Computed values

Task: estimate the r²SCAN result for MgIn2Se3S (P1, No. 1).
Answer: volume 28.0 Å³/atom

Q: What does CAM-B3LYP give for ordered GaP0.5As0.25Sb0.25 (P3m1, No. 156) (ε_[1-100] = +1%, uniaxial)?
A: The volume is 23.1 Å³/atom.

Task: estimate the r²SCAN result for LaTeCl (P4/nmm).
Answer: volume 28.8 Å³/atom

Task: estimate the TM result for TiSn (Pnma, No. 62).
Answer: volume 19.7 Å³/atom

Task: estimate the GGA-PBEsol result for Nb5Ru (P4/mmm).
Answer: volume 16.8 Å³/atom

Task: estimate the r²SCAN result for HgBe4S2Te3 (R3m, No. 160).
Answer: volume 21.4 Å³/atom

Q: What does GGA-PBEsol give for Sr2Ni2OSe2F2 (I4/mmm, No. 139) (under an applied pressure of 12 GPa)?
A: The volume is 13.7 Å³/atom.

Q: What does PET-OMat-S+D3(BJ) (machine-learned potential) give for SrCdAsI (R-3m) (-2% biaxial strain in the (0001) plane)?
A: The volume is 31.1 Å³/atom.

Q: What does DFT-LDA give for SrZnO2 (Pnma) (remark: doubtful: this method may have relaxed the cell to another structure than the given one)?
A: The volume is 12.6 Å³/atom.
When it is measured, the volume is 13.90 Å³/atom (diffraction).

Q: What does GGA-PBEsol give for delafossite AgInO2 (R-3m, No. 166) (remark: doubtful: it relaxed to a cell whose proportions differ from the given one's by over 8%)?
A: The volume is 14.7 Å³/atom.
Measurements on it find a volume of 14.63 Å³/atom (diffraction).

Q: What does HSE give for K2InBiIBr5 (P1, No. 1)?
A: The volume is 41.3 Å³/atom.

Task: estimate the PET-MAD-S 1.6+D3(BJ) (machine-learned potential) result for AgCuHgGeSe4 (I-4) (+1% biaxial strain in the (100) plane).
Answer: volume 24.5 Å³/atom

Q: What does HISS give for Y2AlGaO6 (P21/c)?
A: The volume is 10.4 Å³/atom.

Task: estimate the HSE result for BaNi2As2 (P-3m1, No. 164).
Answer: volume 20.5 Å³/atom

Task: estimate the HSE result for Hg4Cd3Se2Te5 (R3m, No. 160).
Answer: volume 33.5 Å³/atom

Q: What does HSE give for Cu2CdSnSTe3 (Cm, No. 8)?
A: The volume is 28.0 Å³/atom.